Calculated properties

- TiRh6Ga [P4/mmm]: r2SCAN absorption cross section per unit volume of a small sphere in water from 400 to 700 nm 8.3 μm²/μm³, absorption cross section per unit volume of a small sphere in water from 700 to 1350 nm 2.6 μm²/μm³
- tetragonal Ba₃PbCl₈ [I4/mmm]: r2SCAN+rVV10 hole effective mass m_h* in the (001) plane 1.6 mₑ, c-axis hole effective mass 5.2 mₑ
- CsNaSiH6 [P312]: r2SCAN E_g (r2SCAN, no SOC) 2.37 eV
- orthorhombic Ag₁₄GaSn [Amm2]: r2SCAN avg. Bader vol. (Ag) 17.6 Å³, avg. Bader vol. (Ga) 16.4 Å³, avg. Bader vol. (Sn) 19.9 Å³
- LiSrTa2O6F [Imma]: r2SCAN 5d-projected electron count per Ta site in the occupied bands 2.3, VBM-referenced center of mass of the occupied Ta 5d partial DOS -3.58 eV, 2p-projected electron count per O site in the occupied bands 5.0, VBM-referenced center of mass of the occupied O 2p partial DOS -2.15 eV, 2p-projected electron count per F site in the occupied bands 5.8, VBM-referenced center of mass of the occupied F 2p partial DOS -3.06 eV
- Ca4Al [Ibam]: r2SCAN ρλ figure of merit along the worst transport axis 30.3 ×10⁻¹⁶ Ω m², transport spin polarization P_t 7 %
- monoclinic Zr₂Pd₄Al₃ [C2/m]: r2SCAN CIELAB lightness L* 72, a* value 3, CIELAB b* 0.00, C*_ab 3
- monoclinic CuInSeS [Cc]: r2SCAN elastic tensor component C44 36.8 GPa, elastic tensor component C55 36.9 GPa, elastic tensor component C66 15.1 GPa, elastic tensor component C15 0.2 GPa, elastic tensor component C25 -1.4 GPa, elastic tensor component C35 -1.4 GPa
- Sc3CoAu2 [P4/mmm]: r2SCAN net magnetic moment μ 0.00 μB/atom
- triclinic C₉H₁₀AgClN₆O₄ [P1̄]: r2SCAN+rVV10 distance to the convex hull 532 meV/atom, atomisation energy per atom 4.44 eV atom⁻¹, volumetric mass density 2.00 g/cm³
- triclinic K₂SbClF₆ [P1]: HSE06 calculated band gap E_g 3.78 eV
- monoclinic LiMoO₂ [C2/m]: r2SCAN+U atomic volume 10.1 A^3/atom
- orthorhombic Fe₇Co [Pmmm]: r2SCAN ρλ figure of merit along the worst transport axis 10.9 ×10⁻¹⁶ Ω m², transport spin polarization P_t 55 %
- monoclinic CsK₂Tl₃F₆ [C2/m]: r2SCAN with spin–orbit coupling electronic band gap at the r2SCAN+SOC level 3.43 eV
- C2H2BNF4 [P21]: r2SCAN+rVV10 shortest C–H bond length 1.09 Å, shortest C–N bond length 1.14 Å, shortest B–F bond length 1.37 Å, shortest C–F bond length 1.38 Å
- GaPO4 [I-4]: r2SCAN shifted to the HSE06 gap long-wavelength index of refraction 1.52, electronic dielectric constant 2.32, real refractive index (589 nm) 1.53, Δn(λ → ∞) 0.011, Δn at 589 nm 0.011, V_d 74 [observed: GaPO4 (P3121): electronic permittivity 2.57 (optical); GaPO4 (quartz type, P3121): refractive index 1.603 (at 589 nm)]
- InAlSeS2 [Cmc21]: r2SCAN+rVV10 distance to the convex hull 29 meV/atom, atomisation energy per atom 4.00 eV atom⁻¹, volumetric mass density 4.05 g/cm³
- tetragonal Ba₇AuSb₂O₂ [I4/mmm]: r2SCAN+rVV10 modulus of the oxygen nuclear quadrupole coupling e²Qq/h 1.64 MHz, highest NQR transition frequency for O 0.493 MHz
- orthorhombic Pb₂OBrF [Cmme]: r2SCAN shifted to the HSE06 gap long-wavelength index of refraction 2.18, electronic dielectric constant 4.76, real refractive index (589 nm) 2.27, Δn(λ → ∞) 0.042, Δn at 589 nm 0.047, V_d 19
- triclinic C₁₁H₉CuN₂O₆P [P1̄]: r2SCAN+rVV10 shortest H–O bond length 1.00 Å, shortest H–C bond length 1.08 Å, shortest C–O bond length 1.25 Å, shortest N–C bond length 1.33 Å, smallest carbon–carbon separation d_min 1.38 Å, shortest P–O bond length 1.51 Å
- triclinic C₉H₁₂N₆OS [P1̄]: r2SCAN+rVV10 shifted to the HSE06 gap long-wavelength index of refraction 1.76, electronic dielectric constant 3.09, real refractive index (589 nm) 1.80, Δn(λ → ∞) 0.310, Δn at 589 nm 0.350, V_d 26
- tetragonal MgCuIn₂ [P4mm]: r2SCAN formation enthalpy 0.00 eV atom⁻¹
- SrCa2 [Cmcm]: r2SCAN principal component of the electric field gradient at the strontium site 1.36 ×10²¹ V/m², η of the EFG at Sr 0.85, modulus of the strontium nuclear quadrupole coupling e²Qq/h 10.0 MHz, highest NQR transition frequency for Sr 1.57 MHz
- orthorhombic Cu₃MnO₆ [Cmmm]: r2SCAN+U 3d-projected electron count per Cu site in the occupied bands 9.0, barycentre of the filled part of the Cu 3d band referenced to the Fermi energy -4.68 eV, 3d-projected electron count per Mn site in the occupied bands 4.9, barycentre of the filled part of the Mn 3d band referenced to the Fermi energy -3.93 eV, 2p-projected electron count per O site in the occupied bands 5.0, barycentre of the filled part of the O 2p band referenced to the Fermi energy -3.50 eV
- CrPdAu2 [P4/mmm]: r2SCAN shortest Cr–Au bond length 2.83 Å, shortest Pd–Au bond length 2.83 Å
- KEuIrH6 [F-43m]: HSE06 calculated minimum direct band gap 2.39 eV
- trigonal NaAcOsO₆ [P312]: r2SCAN m_e* (DOS) 1.1 mₑ, effective DOS N_c (T = 300 K) 3e+19 cm⁻³, energy difference between the first and second conduction bands 0.38 eV, effective hole mass 6.2 mₑ, hole density-of-states effective mass 11 mₑ, effective DOS N_v (T = 300 K) 8.6e+20 cm⁻³
- SnP4O12 [Pbcn]: r2SCAN with spin–orbit coupling hole-band spin splitting 0.00 meV, valence-band spin-splitting constant 0.00 eV Å, conduction band spin-splitting energy 0.00 meV, k-linear conduction-band spin-splitting coefficient 0.00 eV Å
- tetragonal Y₃Ru₂Ge [P4/mmm]: r2SCAN unscreened Drude plasma frequency ħω_p 4.82 eV, minimum principal-axis bare plasma energy ħω_p,min 3.64 eV, energy of the lowest plasmon mode 13.24 eV, Q_LSP (−ε′/ε″) at 633 nm 0.25, percentage of solar radiation absorbed by an opaque slab 41 %, visible light transmittance of a 10 nm film 30 %
- tetragonal ZrCoIn₅ [P4/mmm]: r2SCAN interband ε_2 averaged over 800–2500 nm 26
- orthorhombic Y₃Ni₄P₄ [Immm]: r2SCAN electronic DOS at the Fermi energy 0.39 per eV per atom
- orthorhombic VSbS₃ [Pnma]: r2SCAN+rVV10 atomic volume 20.6 A^3/atom